DFT results

Compound  Symmetry  Case  Method  Remark  Result  lab value
HfZr2TiO8  C2/m  F substituting for O (next to 1 Hf and 2 Zr), 1 in 24  r²SCAN+D3(BJ)-ATM  -  computed largest energy gap near the Fermi level 2.908 eV; computed E_LUMO − E_HOMO 0.097 eV  -
β-germanium(IV) nitride  -  Te at the Ge position (Te_Ge), site fraction 1/12  DD-RSH-CAM  -  computed largest energy gap near the Fermi level 2.769 eV; computed E_LUMO − E_HOMO 2.769 eV  -
Ni₅Al  Cmmm, #65  -  r²SCAN  -  electronic DOS in a window of about ±0.4 eV centered on the Fermi energy 0.842 states/eV per atom; spin polarisation near the Fermi level -53.68 %; maximum local spin moment 0.535 μ_B  -
YPt6Ga  P4/mmm  -  GGA-PBEsol  -  electronic DOS in a window of about ±0.4 eV centered on the Fermi energy 0.587 states/eV per atom  -
lithium yttrium tungstate (LiYW₂O₈)  P2/c, #13  Hg at the Li position (Hg_Li), site fraction 1/4  r²SCAN+rVV10  -  net μ_spin per cell 1 μ_B; maximum local spin moment 0.188 μ_B  -
Ga₂GeSe  I-42d, #122  (110)-oriented surface, thickness t = 6.1 Å  HISS  -  electron affinity 4.4 eV  -
Sn6AsTe3S2  C2/m  Ga substituting for Sn (site 1 of 2), 1 in 18  GGA-PBEsol  -  electronic DOS in a window of about ±0.4 eV centered on the Fermi energy 0.361 states/eV per atom  -
Sc₄InC₂S  P-6m2, #187  (11-20)-oriented surface, thickness t = 6.7 Å  LDA  -  electronic DOS in a window of about ±0.2 eV centered on the Fermi energy 0.324 states/eV per atom  -
Au₅Al  P-62m, #189  -  MACE-MPA-0 (machine-learned potential)  -  lowest zone-centre optic mode frequency (negative when imaginary) 45.01 cm^-1  -
Ti₅N₂  P-1, #2  neutral Ti vacancy (V_Ti) (site 1 of 3), 28-site supercell  r²SCAN  -  electronic DOS in a window of about ±0.4 eV centered on the Fermi energy 0.752 states/eV per atom  -
BaCaAg₂Zn₂  P-3m1, #164  (11-20)-oriented surface, thickness t = 9.3 Å  SevenNet-l3i5 (machine-learned potential)  -  surface formation energy 0.5 J/m²  -
ordered Sn₀.₂₅Ge₀.₇₅Te  Amm2, #38  -  mBEEF  -  electronic DOS in a window of about ±0.4 eV centered on the Fermi energy 0.260 states/eV per atom  -
TiNb2Al2  P4/mbm  -  r²SCAN  -  a-axis length 7.013 Å; unit-cell edge length c 3.458 Å  -
Y₂RhPd  Fm-3m, #225  (110)-oriented surface, thickness t = 4.8 Å  mBEEF  doubtful  WF 3.1 eV  -
Mg₂CdZnTe₄  I-42m, #121  Sb at the Cd position (Sb_Cd), site fraction 1/4  revTPSS  doubtful  net μ_spin per cell 0.487 μ_B; maximum local spin moment 0.127 μ_B  -
Y₂RuNi  P4/mmm, #123  (110)-oriented surface, thickness t = 4.7 Å  HSE  -  WF 3.2 eV  -
Ag₃CuAl₃  I4mm, #107  (110)-oriented surface, thickness t = 10.5 Å  r²SCAN  -  mean nearest-neighbor separation 2.664 Å; film thickness (nucleus to nucleus) 8.682 Å; minimum interatomic distance 2.421 Å  -
BaSrIrBiO₆  P1, #1  -  HSE  -  V/N 15 A^3/atom  -
W₅RuIr₄  P4/mmm, #123  (101)-oriented surface, thickness t = 10.9 Å  r²SCAN  -  WF 4.5 eV  -
HfNbMnCo  F-43m, #216  (110)-oriented surface, thickness t = 8.7 Å  optB88-vdW  doubtful: it includes the strain energy of another functional's geometry  surface formation energy 2.6 J/m²  -
V₄AuC₂S  P-6m2, #187  -  r²SCAN  -  V/N 12 A^3/atom  -
SrIn8  I4/mmm  (100) surface, 19.6 Å film  r²SCAN  doubtful: the cells may differ in a second way, such as a distortion that only some of them made, so their differences needn't come from the stated change  electronic DOS in a window of about ±0.2 eV centered on the Fermi energy 0.475 states/eV per atom  -
Sb₄O₅Br₂  P2₁/c, #14  neutral Br vacancy (V_Br), 44-site supercell  r²SCAN  -  computed largest energy gap near the Fermi level 1.118 eV; computed E_LUMO − E_HOMO 1.091 eV  undoped Sb4O5Br2 (P21/c): band gap = 3.4 eV (powder, UV-vis absorption edge)
CaMgSbI  R-3m, #166  -  PBEsol+D3  -  directionally averaged hole effective mass (harmonic mean) 0.413 m0  -
BaZnSe₂  Pnma, #62  -  HSE  -  V/N 30 A^3/atom  -
TaNb₂Al₉  C2/m, #12  (100)-oriented surface, thickness t = 12.8 Å  LDA  -  electronic DOS in a window of about ±0.2 eV centered on the Fermi energy 0.636 states/eV per atom  -
AuAg₃  I4/mmm, #139  neutral N interstitial defect (Nᵢ), Au-rich case, periodic cell with 32 atoms  r²SCAN  doubtful  formation enthalpy 3.7 eV  -
AsSe₂  C2, #5  two-dimensional (2D) nanosheet, layer count 1  LDA  -  electron affinity 3.8 eV  -
Co₂MgSi  Immm, #71  -  GGA-PBEsol  -  electronic DOS in a window of about ±0.4 eV centered on the Fermi energy 0.546 states/eV per atom; VRH shear modulus G 99.99 GPa; VRH Young's modulus 253.8 GPa; single-crystal elastic constant C11 297.2 GPa; single-crystal elastic constant C12 126.4 GPa; single-crystal elastic constant C44 110.9 GPa  -
Cr2B  I4/mcm  Ga substituting for B, 1 in 8  optB88-vdW  doubtful: it includes the strain energy of another functional's geometry  energy of substitution 3.2 eV  -
Sr2Au4Ga3Al  C222  Pd substituting for Au (site 3 of 3), 1 in 12  HSE  -  energy of substitution -0.5 eV  -
zirconium monogermanide (ZrGe)  Cmcm, #63  (010)-oriented surface, thickness t = 15.1 Å  GGA-PBEsol  -  WF 3.5 eV  -